Formula  Space group  Case  experimental value  Method  Remark  Result
In2Ga2SeTe3  Fmm2  +3% uniaxial strain along [010]  -  PBE  -  longest Te–neighbour distance in the first coordination sphere 2.685 angstrom; mean lateral strain ε_lat -0.587 %
dhcp aluminium  -  +1% equibiaxial strain in (0001)  unstrained Al (Fm-3m): volume = 16.60 Å³/atom (diffraction)  CHGNet 0.3.0 (machine-learned potential)  -  average volume per atom 16.6 Å³/atom
Au3Cd  #194  -  -  PBE  -  ρ 15.67 g/cm³; lattice parameter along the a axis 5.915 angstrom; lattice parameter c 4.920 angstrom; average of the 12 shortest interatomic distances from the Au site 2.976 angstrom
Pt3Al7  #229  -3% (110) biaxial strain, out-of-plane dimension fixed  -  LDA  -  mean NN distance 2.477 angstrom; minimum distance from Pt to its nearest neighbors 2.464 angstrom; longest Pt–neighbour distance in the first coordination sphere 2.722 angstrom
tungsten(VI) sulfide (WS3)  #191  at 6 GPa  -  GFN1-xTB (tight binding)  -  near-Fermi-level density of states (DOS, window half-width ≈ 0.4 eV) 0.286 states/eV per atom
Hf3ZrS8  #25  -  -  PBEsol  -  theoretical E_gap 0.58 eV
TaSiC2  #160  -  -  PBEsol  -  incompressibility 209 GPa
MoSSe  #8  at 1 GPa  -  PBE+D3(BJ)  -  average volume per atom 18.2 Å³/atom
HP3-silicon(IV) sulfide  -  -  -  PBEsol0  -  theoretical Eg (direct) 4.471 eV
tetragonal lead(II) titanate  -  -1.6% equibiaxial strain in (001)  unstrained PbTiO3 (P4mm): volume = 12.66 Å³/atom (90 K, diffraction)  PBEsol  -  average volume per atom 12.9 Å³/atom
Li4TeSeO8  #38  -  -  HSE06@PBE  -  theoretical E_gap 4.38 eV
WTaTe4  -  nanosheet, under an in-plane biaxial strain of +0.75%  -  RPBE  -  work function 4.75 eV
α′-Ag3In  #221  uniaxial [001] strain of +1%  unstrained Ag3In (Pm-3m): volume = 17.79 Å³/atom (diffraction)  PBE  doubtful: the k-mesh, or the interpolation on it, may be too coarse  average volume per atom 19.0 Å³/atom
MnFeCo2  Imm2  +1.2% biaxial strain in the (001) plane  -  PBEsol  -  lattice parameter along the a axis 2.825 angstrom; unit-cell edge length b 4.006 angstrom; lattice parameter c 7.959 angstrom; ρ 8.433 g/cm³; mean NN distance 2.421 angstrom; minimum distance from Fe to its nearest neighbors 2.406 angstrom
Zr2Ti2Si3Ge  #6  -  -  PBEsol  -  near-Fermi-level density of states (DOS, window half-width ≈ 0.2 eV) 0.284 states/eV per atom
Al4P3N  #215  -  -  GFN1-xTB (tight binding)  -  shear modulus (VRH average) 35.76 GPa; Hill-averaged Young's modulus 92.33 GPa; C11 107.3 GPa; C12 56.76 GPa; C44 45.14 GPa; Hill-averaged Poisson ratio 0.291
cubic zirconium(IV) oxide  #225  -  electronic permittivity = 4.8 (cubic), refractive index = 2.18 (cubic, at 589 nm, cubic zirconia); ZrO2 (phase not stated): size of the birefringence = 0.07  PBEsol  -  lowest zone-center optical phonon frequency (negative if imaginary) 247.4 cm⁻¹; mean electronic dielectric constant ε∞ 5.848; directionally averaged long-wavelength refractive index 2.418; Δn (ne − no) 0.000
IrPd  #164  in the NiPd lattice  -  PBE  -  near-Fermi-level density of states (DOS, window half-width ≈ 0.2 eV) 1.062 states/eV per atom
mercury(II) telluride (HgTe)  #216  -  volume = 33.70 Å³/atom (diffraction)  WC  -  average volume per atom 34.9 Å³/atom
In2NAs  R3m  -  -  LDA  doubtful  mean Fermi velocity ⟨vF⟩ 3.600 10⁵ m/s
M'-YTaO4  P2/c  -2.4% biaxial strain in the (001) plane  -  PBEsol  -  longest Y–neighbour distance in the first coordination sphere 2.398 angstrom; lattice strain Δd/d0 of the (001) planes 1.695 %
Ga8P7Sb  #8  uniaxial [010] strain of +1.5%  -  GLLB-SC  -  directional harmonic mean hole mass ⟨1/mh*⟩⁻¹ 0.237 mₑ
TaNb2VO10  #6  -  -  r2SCAN+D3(BJ)  -  average volume per atom 11.9 Å³/atom
TiWC2  #166  -  -  LDA  without LO-TO splitting  maximum zone-center phonon frequency (no LO-TO splitting) 734 cm⁻¹